Calculated properties

| Crystal | Space group | System | Functional | Remark | Result | measured |
|---|---|---|---|---|---|---|
| SbAsO$_4$ | I4$_1$/a | - | r2SCAN+rVV10 | - | atomic volume 12.0 Å³ per atom | SbAsO4 (P21/m): volume 14.65 Å³/atom (diffraction) |
| In$_7$P$_2$As$_2$Sb$_3$ | I$\bar{4}$m2 | - | LC-ωPBE+SOC | - | theoretical bandgap energy 4.29 eV | - |
| Ni$_2$Pt$_7$ | P$\bar{3}$1m | +0.8% (11$\bar{2}$0) biaxial strain | MEAM (force field) | - | E$_{strained}$ − E$_{unstrained}$ 1.741 meV atom⁻¹; ⟨σ$_∥$⟩ (tension positive) 2.424 GPa | - |
| AlIn$_3$Sb$_2$As$_2$ | C2 | under 1 GPa | HSE06 | - | theoretical bandgap energy 0.88 eV | - |
| Mo$_2$S$_2$SeTe | P3m1 | - | TM | doubtful: it includes the strain energy of another functional's geometry | heat of formation -0.52 eV atom⁻¹ | - |
| GaHg$_2$AgTe$_4$ | I$\bar{4}$2m | +1.2% (001) biaxial strain | r2SCAN | - | lowest optical phonon frequency at Γ (imaginary shown as negative) 22.85 1/cm | - |
| Fe8B3C | P422 | - | PBEsol+SOC | - | net magnetization 1.11 Bohr magnetons per atom | - |
| SnGeSi$_4$ | Cm | - | HSE06 | - | atomic volume 22.6 Å³ per atom | - |
| VTi$_3$CN$_3$ | P4mm | - | PET-MAD-S 1.6 (machine-learned potential) | - | atomic volume 9.5 Å³ per atom | - |
| CdO | P63/m | - | HSE06 | - | theoretical bandgap energy 1.49 eV | CdO (phase not stated): optical gap 2.1 eV (table mostly from optical gaps) |
| AgNi$_2$Nb | P4/mmm | - | HSE06 | - | atomic volume 14.0 Å³ per atom | - |
| AuBa$_2$As | R$\bar{3}$m | - | PBEsol | - | atomic volume 36.0 Å³ per atom | - |
| Zr4AlGa | I422 | - | r2SCAN | - | electronic DOS in a window of about ±0.2 eV centered on the Fermi energy 0.972 states/eV per atom; direction-averaged ω$_p$ 3.595 eV; intraband plasma frequency ω$_p$ (E ∥ ab) 3.197 eV; ω$_p$ ∥ c 4.281 eV; ρ × λ (directional average) 14.31 10⁻¹⁶ Ω m²; basal-plane resistivity scaling figure of merit (ρ$_{0λ}$) 17.31 10⁻¹⁶ Ω m² | - |
| AgKRbP | P2$_1$/m | - | PBEsol | - | atomic volume 28.8 Å³ per atom | - |
| MgHgPb2P4 | I-4 | - | r2SCANh | - | theoretical bandgap energy 0.31 eV | - |
| BiInO3 | Pna21 | +1% biaxial strain in the (010) plane | HSE06 | doubtful: two programs disagree under PBEsol | longest Bi–neighbour distance in the first coordination sphere 3.000 Å | - |
| AlSc$_2$N$_3$ | Immm | [010] axis strained uniaxially by +1.2% | AK13 | - | theoretical minimum direct band gap 2.298 eV | - |
| ZnPt$_2$Zr | P4/mmm | - | PBEsol | - | Debye temperature Θ$_D$ from the average sound velocity 260.1 K | - |
| KSnS3 | P-1 | -1.5% biaxial strain in the (001) plane | r2SCAN | - | lowest optical phonon frequency at Γ (imaginary shown as negative) 62.86 1/cm | - |
| SnCoMn$_2$ | F$\bar{4}$3m | - | WC | - | electronic DOS in a window of about ±0.2 eV centered on the Fermi energy 1.360 states/eV per atom; avg. Fermi velocity v$_F$ 2.090 10⁵ m/s | - |
| TiZrO$_4$Br$_4$ | C2 | - | HSE06+D3(BJ) | - | atomic volume 21.4 Å³ per atom | - |
| MgHg$_3$S$_4$ | P$\bar{4}$3m | - | MS1 | - | orientationally averaged effective hole mass (harmonic average) 0.252 mₑ | - |
| WBaO$_3$ | Pm$\bar{3}$m | - | HSEsol | without LO-TO splitting | maximum zone-center phonon frequency (no LO-TO splitting) 607 1/cm | - |
| In$_3$PAsSb | Cm | - | r2SCAN+rVV10 | doubtful: it includes the strain energy of another functional's geometry | heat of formation -0.28 eV atom⁻¹ | - |